[r2SCAN meta-GGA] Ni3Sb (Pm-3m, #221): cell volume per atom = 12.6 Å³/atom [experiment: Ni3Sb (Pmmn): volume 13.02 Å³/atom (diffraction)]
[r2SCAN+rVV10] Pb2MgO2Cl2 (C2/m, #12): cell volume per atom = 20.1 Å³/atom
[r2SCAN+U] FrMn2F6 (Fd-3m, #227): cell volume per atom = 16.7 Å³/atom
[r2SCAN meta-GGA] Ti3MoCo2 (P4/mmm, #123): cell volume per atom = 14.1 Å³/atom
[r2SCAN meta-GGA] Mg7In12Ga (R-3): cell volume per atom = 23.9 Å³/atom
[r2SCAN+rVV10] KLi2AgBr4 (I-42m, #121): cell volume per atom = 30.4 Å³/atom
[r2SCAN meta-GGA] YCoCuSi2 (I-4m2, #119): cell volume per atom = 15.2 Å³/atom
[r2SCAN meta-GGA] Sc5Mg2Ir2In (P4/mbm, #127): cell volume per atom = 22.2 Å³/atom
[r2SCAN+U+rVV10] K2TlTiCl6 (P-1, #2): cell volume per atom = 28.9 Å³/atom
[r2SCAN+rVV10] CsTbSe4 (P4/nbm): cell volume per atom = 29.2 Å³/atom
[r2SCAN meta-GGA] BaPb2F6 (C2/m): cell volume per atom = 22.1 Å³/atom
[r2SCAN+U] Li2CrV(PO4)2(OH)2 (P-1, #2): cell volume per atom = 9.6 Å³/atom
[r2SCAN meta-GGA] Pt8GaSi2 (C2/m, #12): cell volume per atom = 16.2 Å³/atom
[r2SCAN meta-GGA] Ba3CdTe2O9 (P-3m1, #164): cell volume per atom = 15.2 Å³/atom
[r2SCAN meta-GGA] TiVGeC (P-6m2, #187): cell volume per atom = 12.5 Å³/atom
[r2SCAN meta-GGA] Sr4Bi2O9 (P2_1/c, #14): cell volume per atom = 15.4 Å³/atom
[r2SCAN meta-GGA] LaFeGa2 (Cmcm, #63): cell volume per atom = 20.4 Å³/atom
[r2SCAN meta-GGA] BiScO3 (R-3, #148): cell volume per atom = 13.8 Å³/atom [experiment: BiScO3 (C2): volume 13.73 Å³/atom (diffraction)]
[r2SCAN+rVV10] CsAgMgS2 (Cmme, #67): cell volume per atom = 26.7 Å³/atom
[r2SCAN meta-GGA] Nb4InC2Bi (P-6m2, #187): cell volume per atom = 16.3 Å³/atom
[r2SCAN+rVV10] Rb2SmErS4 (P2/m, #10): cell volume per atom = 27.2 Å³/atom
[r2SCAN+rVV10] Tl2ScNpS4 (P2/m, #10): cell volume per atom = 24.9 Å³/atom
[r2SCAN+rVV10] Ag3Cr(NH3)6(CN)6·2H2O (P-1): cell volume per atom = 10.1 Å³/atom
[r2SCAN meta-GGA] D022 ZrAl3: cell volume per atom = 17.5 Å³/atom
[r2SCAN meta-GGA] Rb3Nb3O6(BO3)2 (P31m, #157): cell volume per atom = 13.6 Å³/atom
[r2SCAN+rVV10] CaInSnBi (Pmmm, #47): cell volume per atom = 27.5 Å³/atom
[r2SCAN+U] Rb2NiPd2O6 (C2/m, #12): cell volume per atom = 14.3 Å³/atom
[r2SCAN meta-GGA] MgPdPt2B (P4/mmm, #123): cell volume per atom = 14.5 Å³/atom
[r2SCAN meta-GGA] Mg2VPd9 (P4/mmm, #123): cell volume per atom = 14.9 Å³/atom
[r2SCAN meta-GGA] Ni6Ge5 (C2/m, #12): cell volume per atom = 12.6 Å³/atom
[r2SCAN+U] Sc2GaVO6 (R3, #146): cell volume per atom = 10.7 Å³/atom
[r2SCAN meta-GGA] Cr5MnRh6 (Cmmm, #65): cell volume per atom = 13.6 Å³/atom